Calculated properties

[GFN1-xTB (tight binding)] TiSi4C5 (R3m), +1% biaxial strain in the (0001) plane: orientationally averaged effective hole mass (harmonic average) = 1.302 m0, total energy per atom referenced to zero strain = 3.090 meV per atom, direction-averaged in-plane stress σip (positive for tension) = 4.304 GPa
[RPBE] cubic BaSnO3 (Pm-3m) (remark: doubtful: the gap is so narrow that the bands may be inverted): orientationally averaged effective hole mass (harmonic average) = 1.026 m0
[PBEsol] HfGe₂SiO₈ (Pmmm, #47), [001] axis strained uniaxially by +0.5%: orientationally averaged effective hole mass (harmonic average) = 1.776 m0, total energy per atom referenced to zero strain = 0.283 meV per atom, σ (uniaxial, tension positive) = 2.342 GPa
[LDA] MgHgZnTe₃ (Imm2, #44), [010] axis strained uniaxially by +1%: orientationally averaged effective hole mass (harmonic average) = 0.148 m0
[PBEsol] Sn3PtS7Se (R3m): orientationally averaged effective hole mass (harmonic average) = 0.867 m0, arithmetic mean of the Voigt and Reuss shear moduli = 27.55 GPa, Hill-averaged Young's modulus = 67.80 GPa, elastic stiffness constant C11 = 74.48 GPa, elastic stiffness constant C12 = 21.12 GPa
[mBJ] Al₈AsPSb₆ (Amm2, #38) (remark: doubtful): orientationally averaged effective hole mass (harmonic average) = 0.381 m0
[PBEsol+U] TaNbV₂O₁₀ (Pm, #6): orientationally averaged effective hole mass (harmonic average) = 2.005 m0
[AM05] NaCl-type sodium bromide: orientationally averaged effective hole mass (harmonic average) = 1.035 m0
[r2SCAN+D3(BJ)-ATM] hexagonal lanthanum(III) oxide (P-3m1, #164), [1-100] axis strained uniaxially by +1% (remark: doubtful): orientationally averaged effective hole mass (harmonic average) = 1.549 m0
[GLLB-SC] ScGe₂SbSe₅ (P3m1, #156): orientationally averaged effective hole mass (harmonic average) = 0.443 m0
[PBE] Bi₂Se₃ (bismuth triselenide) (Pnma, #62) (remark: doubtful): orientationally averaged effective hole mass (harmonic average) = 0.324 m0 [expt.: Bi2Se3 (R-3m): hole mass = 0.125 m_e]
[r²SCAN] Sb₃GaAs₄ (R3m, #160): orientationally averaged effective hole mass (harmonic average) = 0.246 m0
[LDA] half-Heusler TaFeSb, under uniaxial strain of +3% in the [110] direction, other dimensions fixed (remark: doubtful): orientationally averaged effective hole mass (harmonic average) = 0.961 m0
[PBE] Sc3InN4 (C2/m), -2% biaxial strain in the (001) plane: orientationally averaged effective hole mass (harmonic average) = 0.613 m0, total energy per atom referenced to zero strain = 12.57 meV per atom, direction-averaged in-plane stress σip (positive for tension) = -8.611 GPa
[LDA] CsRb₃Se₆ (Cm, #8), (001)-plane biaxial strain: -1.5%: orientationally averaged effective hole mass (harmonic average) = 1.161 m0
[rVV10] GeSi₇C₈ (P3m1, #156), [0001] axis strained uniaxially by -1%: orientationally averaged effective hole mass (harmonic average) = 0.646 m0, total energy per atom referenced to zero strain = 1.726 meV per atom, σ (uniaxial, tension positive) = -5.135 GPa
[r²SCAN] YSc₃GaN₅ (R3m, #160): orientationally averaged effective hole mass (harmonic average) = 0.583 m0
[PBE] Zn₂SSe (P-4m2, #115): orientationally averaged effective hole mass (harmonic average) = 0.298 m0
[PBE+D3(BJ)] WMoS₄ (C2/m, #12), P = 3 GPa: orientationally averaged effective hole mass (harmonic average) = 0.594 m0
[PW91] LaAlO₃ (lanthanum aluminum oxide) (I4/mcm, #140), [110]–[001] shear strain: +3% (remark: doubtful): orientationally averaged effective hole mass (harmonic average) = 1.039 m0
[LDA] AlCl₃ (aluminum trichloride) (C2/m, #12), (001)-plane biaxial strain: +2.4%: orientationally averaged effective hole mass (harmonic average) = 1.604 m0
[LDA+U] MnNi₃F₈ (P2/m, #10) (remark: doubtful): orientationally averaged effective hole mass (harmonic average) = 4.088 m0
[PBE] Sc₂AlN₃ (C2/m, #12): orientationally averaged effective hole mass (harmonic average) = 0.448 m0, energy relative to the Immm ordering = -8.169 meV per atom
[PBE] SnSi₂Ge₃ (I-4m2, #119) (remark: doubtful: the gap is so narrow that the bands may be inverted): orientationally averaged effective hole mass (harmonic average) = 0.080 m0
[PBE] Sn₂PbSiO₈ (C2, #5): orientationally averaged effective hole mass (harmonic average) = 2.430 m0
[PBEsol] ZrO₂ (zirconium oxide) (Pca2₁, #29), (001)-plane biaxial strain: -1%: orientationally averaged effective hole mass (harmonic average) = 2.031 m0, total energy per atom referenced to zero strain = 3.143 meV per atom, direction-averaged in-plane stress σip (positive for tension) = -4.515 GPa
[LDA] spinel tin(IV) nitride, P = 3 GPa (remark: doubtful): orientationally averaged effective hole mass (harmonic average) = 0.822 m0
[rSCAN] HfZr₃O₈ (Amm2, #38), (010)-plane biaxial strain: -0.5% (remark: doubtful): orientationally averaged effective hole mass (harmonic average) = 1.550 m0
[PBEsol+D3(BJ)] Cu₂O (dicopper oxide) (Pn-3m, #224): orientationally averaged effective hole mass (harmonic average) = 0.316 m0 [expt.: hole mass = 0.58 m_e (cuprite)]
[r²SCAN] LiBiTeO6 (Imma), +1% biaxial strain in the (001) plane: orientationally averaged effective hole mass (harmonic average) = 2.974 m0, total energy per atom referenced to zero strain = 1.825 meV per atom, direction-averaged in-plane stress σip (positive for tension) = 1.870 GPa
[PBEsol] Ga₄AlP₄As (Imm2, #44), (001)-plane biaxial strain: -0.8%: orientationally averaged effective hole mass (harmonic average) = 0.212 m0, total energy per atom referenced to zero strain = 1.207 meV per atom, direction-averaged in-plane stress σip (positive for tension) = -1.091 GPa
[PBEsol] ScTaO₄ (scandium orthotantalate) (Cmc2₁, #36) (remark: doubtful): orientationally averaged effective hole mass (harmonic average) = 1.420 m0